BaSb8 (P-1, triclinic); r2SCAN; incompressibility 19 GPa
ThCr2Si2C (P4/mmm); r2SCAN; calculated density 7.70 g/cm³; E_compound − E_competing phases 26 meV atom⁻¹; cohesive energy 5.43 eV per atom; D(EF) 0.58 per eV per atom
CaHgCd2Se4 (I-42m, tetragonal); perturbation theory (r²SCAN); ε∞ used in AMSET 6.1
Pd3CdH (Pm-3m, cubic); r2SCAN; E_f -0.3 eV per atom
NbMo2O6 (P42/mnm, tetragonal); r2SCAN; calculated density 6.10 g/cm³; E_compound − E_competing phases 52 meV atom⁻¹; cohesive energy 6.14 eV per atom
MnGeO4 (I41md, tetragonal); r²SCAN+U; E_f -1.9 eV per atom
Cu2HgSiSe3S (Cm); r2SCAN; calculated density 5.99 g/cm³; E_compound − E_competing phases 11 meV atom⁻¹; cohesive energy 3.32 eV per atom
BaGa2SiS6 (P1, triclinic); r²SCAN+rVV10; shear modulus μ 22 GPa; Young's modulus of elasticity 55 GPa
Na5InO4 (Pmmn); HSE06; E_f -1.4 eV per atom
InSb-IV (Cmcm, orthorhombic); r²SCAN+rVV10; volume 28 Å3/atom; vs experiment: InSb (F-43m): volume 33.98 Å³/atom (diffraction)
La3Ni4Ge4 (Immm, orthorhombic); r2SCAN; r2SCAN resistivity of a square wire of width 8 nm at 300 K, including any spin-orbit correction 83.1 μΩ cm; Drude relaxation time at 300 K (r2SCAN, with any spin-orbit correction) 6.2 fs; phonon-limited resistivity at 77 K from the Ziman formula (r2SCAN, including any spin-orbit correction) 15.53 μΩ cm; plasma frequency ωp (r²SCAN, with any spin-orbit correction) 3.18 eV; (1/ρ)(dρ/dT) of the phonon-limited resistivity at 300 K in r2SCAN with any SOC correction 0.348 % per K; ratio of the resistivity along the least conductive direction to that along the most conductive 1.42
AgCdAlTe3 (Cm, monoclinic); ensemble Monte Carlo (on r²SCAN's valleys corrected by HSE06); relative decrease in electron velocity between the peak-velocity field and twice that field 20 %; maximum of the electron velocity–field curve 1.34 10⁷ cm/s; electric field to reach 90% of the maximum electron drift velocity 11 kV/cm; MC-simulated electron mobility μn along the applied field 1400 cm2/V·s; field Ep at the maximum of the electron velocity-field characteristic 15 kV/cm; electron ⟨E⟩ at 20 kV/cm 0.209 eV
Ca2BeN2 (C2/m, monoclinic), temperature: 300; HSE06; κL,c (300 K, BTE, HSE06) 5.61 W m-1 K-1
Sc4AsSe3 (Pm-3m, cubic); r2SCAN; bulk resistivity at room temperature 30 μΩ cm
Sr3Be2O5 (P21/c, monoclinic); r2SCAN (remark: without LO-TO splitting); highest Γ-point phonon frequency 1026 cm-1
Ba3CaIr2O9 (P-3m1, trigonal); r2SCAN; volume 14 Å3/atom
BaCa2MgSi2O8 (P-3), temperature: 300, mass of: Ba, mass: 40.1; Boltzmann equation in r²SCAN, with Ba's mass set to 40.1; four-phonon contribution to the total scattering rate of heat-carrying phonons at 300 K with one element's mass modified (BTE, r2SCAN) 14.1 %; phonon mean free path at 50% cumulative lattice thermal conductivity at 300 K (BTE, r2SCAN, one element's mass changed) 17.0 nm; κL along a at 300 K (BTE, r2SCAN, one element's mass modified) 4.09 W m-1 K-1; κl,b (300 K, BTE, r2SCAN, mass substitution on one element) 4.09 W m-1 K-1
ThRu2Al10 (Cmcm, orthorhombic); r2SCAN; √⟨v_F²⟩ 4.02 10⁵ m/s; ωp (E ∥ a) 1.88 eV; ωp,b 2.29 eV; ħω_p,c 2.34 eV
Rb2MoO4 (C2/m, monoclinic); Boltzmann equation in r²SCAN; average frequency-normalised phonon broadening at 300 K at the r2SCAN level 12.9 %
delta-WN (P-6m2, hexagonal); r2SCAN; shear modulus μ 175 GPa; Young's modulus of elasticity 459 GPa; vs experiment: WN (phase not stated): Young's modulus 390 GPa (single crystal)
Ag2MgGeS4 (Pc, monoclinic), temperature: 300; r2SCAN; κph ∥ c (300 K, BTE, r2SCAN) 0.63 W m-1 K-1
Sr7Pb3N2 (010) (Cmmm, orthorhombic); r2SCAN; surface energy per unit area 0.6 J m⁻²
La5O2NS4 (C2/m, monoclinic); BSE on r²SCAN; S K-edge XLD 0.08 Mb; energy of the first S K-edge peak below the conduction band minimum (BSE) -1.8 eV
Zr4SiC3 (P63/mmc, hexagonal); PBEsol; ρel-ph (T = 300 K, lowest-resistivity direction) 23.78 μΩ cm; ratio of the resistivity along the least conductive direction to that along the most conductive 1.14; ρph(77 K) from Ziman's resistivity formula 2.98 μΩ cm; phonon-limited TCR at 300 K 0.418 % per K; Drude scattering time τ at 300 K 11.9 fs; ħω_p (PBEsol) 4.07 eV
In4Se3 (Pnnm, orthorhombic); r²SCAN+rVV10; calculated density 5.96 g/cm³; E_compound − E_competing phases 9 meV atom⁻¹; cohesive energy 3.22 eV per atom
NiVTe2 (P-3m1, trigonal); r²SCAN+rVV10; incompressibility 65 GPa
Ca2ZrO4 (Pbam, orthorhombic); a fit to the RPA's screening (on r²SCAN's bands); inverse screening length 1.43 Å⁻¹
Na3BP2 (P21/c, monoclinic); Boltzmann equation in the hybrid HSE06; relative coherence contribution to the lattice thermal conductivity at 300 K (BTE, HSE06) 38.82 %; ratio of maximum to minimum directional lattice thermal conductivity at 300 K from the Boltzmann transport equation with HSE06 1.33; lowest principal lattice thermal conductivity (LTC) at 300 K from an HSE06 phonon BTE calculation 0.84 W m-1 K-1; phonon ⟨Γ/ω⟩ at 300 K (HSE06, BTE) 6.16 %; directionally averaged HSE06 κL at 300 K 0.948 W m-1 K-1
parsonsite (Pb2UO2(PO4)2); r2SCAN; calculated density 6.23 g/cm³; E_compound − E_competing phases -41 meV atom⁻¹; cohesive energy 5.57 eV per atom; vs experiment: density 6.29 g/cm³ (anhydrous parsonite)
Y2RhGe (Amm2, orthorhombic), spin-orbit: if heavy; r2SCAN; r2SCAN resistivity of a square wire of width 8 nm at 300 K, including any spin-orbit correction 69.4 μΩ cm
Ti5Re4Cu (P4/mmm, tetragonal); r2SCAN; total magnetic moment per atom 0.0 μB/atom
LaPd3H6 (R3); vdW-DF-cx; total magnetic moment per atom 0.0 μB/atom